r²SCAN gives Pb2SeS in R-3m (1 + 1 superlattice) a calculated band-gap energy of 0.68 eV. Experiment gives PbS0.5Se0.5 (alloy, Fm-3m) a band gap of 0.33 eV (300 K).

HSE06 predicts that Pb2Sb2O4ICl in Amm2 has a calculated band-gap energy of 2.81 eV.

HSE06 gives CuRuAl2 in P4/mmm (4 + 4 superlattice) a calculated band-gap energy of 0.00 eV.

HSE06 predicts that CaCu2Sn2 in C2/m has a calculated band-gap energy of 0.00 eV.

r²SCAN predicts that Pt2Fe2V in C2/m (remark: doubtful) has a calculated band-gap energy of 0.00 eV.

LDA gives MgZnPd6Cu4 in P-3m1 (1 + 1 superlattice) a calculated band-gap energy of 0.00 eV.

B3LYP predicts that VNbIn2O8 in C2/m ((2+2) SL) has a calculated band-gap energy of 4.86 eV.

PBEsol gives AgCuO3 in C2 ((1+1) SL) a calculated band-gap energy of 0.17 eV.

HISS+SOC predicts that AlRe2V2W in Imm2 ((1+1) SL) has a calculated band-gap energy of 0.00 eV.

r²SCAN predicts that TiS in P-6m2 has a calculated band-gap energy of 0.00 eV.

SCAN predicts that SrSb2 in P21/m has a calculated band-gap energy of 0.00 eV.

GW (G₀W₀@r2SCAN) gives SrO2 in C2/c a calculated band-gap energy of 6.11 eV.

PBEsol predicts that Fe4Mn2SiGe in P4/mmm ((1+1) SL) has a calculated band-gap energy of 0.00 eV.

r²SCAN predicts that AgAsS in Pnma (remark: doubtful: the gap is so narrow that the bands may be crossed or inverted) has a calculated band-gap energy of 0.10 eV.

HSE06 predicts that IrPtSi2 in P21/c (2 + 2 superlattice) has a calculated band-gap energy of 0.00 eV.

r²SCAN gives Co2WMoTi2Nb2 in P4mm ((1+1) SL) a calculated band-gap energy of 0.00 eV.

HSE06 gives Hf6CN in P312 a calculated band-gap energy of 0.00 eV.

HSE06 predicts that IrGe in Pnma has a calculated band-gap energy of 0.00 eV. Measurements on it find a band gap of 0 eV (a metal, no gap).

B1WC gives antiperovskite SnBa3O (remark: doubtful: the k-points may have missed a band edge, or a crossing of bands) a calculated band-gap energy of 0.33 eV.

HISS+SOC gives CrMnWReTa4 in Pmm2 ((3+3) SL) a calculated band-gap energy of 0.00 eV.

GFN1-xTB (tight binding) predicts that NbSeS in R-3m ((2+2) SL) has a calculated band-gap energy of 0.00 eV.

r²SCAN predicts that TiRbKCl5 in Pmmm ((1+1) SL) has a calculated band-gap energy of 0.00 eV.

r2SCAN+D3(BJ) gives a sheet of VSe2H (two layers, turned 180°, Se over H) a calculated band-gap energy of 1.28 eV.

rSCAN predicts that ZrSrAs2 in P63/mmc has a calculated band-gap energy of 0.00 eV.